r2SCAN+D3 gives BiAgCs2Cl6 double perovskite in Fm-3m, #225 an energy of formation of -1.6 eV per atom.
r2SCANh gives CuSe3Br in Pmna an isotropic shear modulus of 11.0 GPa, an isotropic Young's modulus of 28.1 GPa, an isotropic Poisson's ratio of 0.280, an elastic constant C11 of 74.5 GPa, an elastic constant C12 of 12.5 GPa and an elastic constant C13 of 20.5 GPa.
LAK gives chalcopyrite AgGaS2 in I-42d a volume of 23 Å³ per atom. In the lab, it shows a volume of 21.15 Å³/atom (diffraction).
optB88-vdW gives Be4B in P4/nmm, #129 an energy of formation of 0.0 eV per atom. When it is measured, the formation enthalpy is -18.8 kcal/mol, or -0.163 eV/atom (298 K).